[DFT-PBE] Os [P63/mmc], +2% biaxial strain in the (11-20) plane: volume = 14.7 Å³/atom; vs experiment: unstrained Os (P63/mmc): volume = 13.98 Å³/atom (diffraction)
[PW91] CuAg3Cl2Br2 [R-3m], at 1 GPa (remark: doubtful: the gap is so narrow that the bands may be crossed or inverted): calculated band gap = 0.08 eV
[DFT-PBEsol] FePtNi6 [P4/mmm], -1% biaxial strain in the (110) plane: net moment = 0.85 μB/atom
[DFT-PBEsol] SnMn2S4 [Cmmm], +1.2% biaxial strain in the (001) plane: lattice constant a = 7.224 Å, lattice constant b = 10.33 Å, lattice constant c = 3.586 Å, density = 4.428 g/cm³, mean distance to the nearest neighbour = 2.547 Å, shortest distance from S to its first shell of neighbours = 2.545 Å; vs experiment: SnMn2S4 (Cmmm): a = 7.407, b = 10.475, c = 3.667 Å (single crystal, single-crystal and powder X-ray diffraction, on the paper's own axes); unstrained SnMn2S4 (tetragonal): density = 4.15 g/cm³ (calculated from X-ray cell)
[DFT-PBEsol] CuCo [P63/mmc], +1.6% uniaxial strain along [1-100]: lattice constant a = 2.481 Å, lattice constant c = 8.302 Å, density = 9.299 g/cm³, mean distance to the nearest neighbour = 2.439 Å, shortest distance from Co to its first shell of neighbours = 2.439 Å, longest distance from Co to its first shell of neighbours = 2.519 Å
[PET-OMat-S (machine-learned potential)] HgCd3S4 [P3m1]: energy of formation = -0.52 eV/atom
[DFT-PBE] AlGaSb2 [R3m], +3.38% shear strain between [1-100] and [11-20]: energy relative to the unstrained cell = 3.410 meV/atom, shear stress = 1.058 GPa
[DFT (r2SCAN)] Ba3Sn2 [P43212], -1% uniaxial strain along [001] (remark: doubtful: the k-points may have missed a band edge, or a crossing of bands): mean electron mass = 1.21 m_e
[DFT-PBEsol] Ge9Si7 [Pm], +2.4% biaxial strain in the (100) plane: volume = 22.4 Å³/atom
[GLLB-SC] GaAlIn2O6 [R3], at 9 GPa: calculated band gap = 4.60 eV
[DFT (r2SCAN)] Sc3BN4 [Cmc21]: volume = 11.5 Å³/atom
[PBE+D3(BJ)] BiSbSe3 [Cm]: energy of formation = -0.28 eV/atom
[DFT-PBEsol] copper silver selenide [P4/nmm], +1% uniaxial strain along [110]: calculated band gap = 0.00 eV
[DFT (LDA)] InCuAuCo [F-43m], -2.4% biaxial strain in the (110) plane (remark: doubtful): net moment = 0.07 μB/atom
[DFT-PBEsol] In3Ga2Al3P8 [Cm], -1.5% biaxial strain in the (001) plane (remark: doubtful): mean electron mass = 0.36 m_e
[PET-OMAD-S (machine-learned potential)] Ag5As [R32], -0.8% biaxial strain in the (0001) plane: volume = 16.8 Å³/atom